First-principles data

4H-Ge in P63/mmc, +2% biaxial strain in the (0001) plane by PET-OMat-S (machine-learned potential) => cell volume per atom 24.8 Å3/atom; vs measured: unstrained Ge (Fd-3m): volume = 22.63 Å³/atom (diffraction)
Zn₃In₂ in R3̄m, rhombohedral by PET-OMat-S (machine-learned potential) => cell volume per atom 21.4 Å3/atom
In₂Si₂O₇ in C2/m, monoclinic, (001) plane strained biaxially by +1% by CHGNet 0.3.0 (machine-learned potential) => cell volume per atom 12.5 Å3/atom; vs measured: unstrained In2Si2O7 (C2/m): volume = 11.89 Å³/atom (300 K, diffraction)
NbNiSi in F4̄3m, cubic, at 3 GPa by DFT-LDA => cell volume per atom 14.2 Å3/atom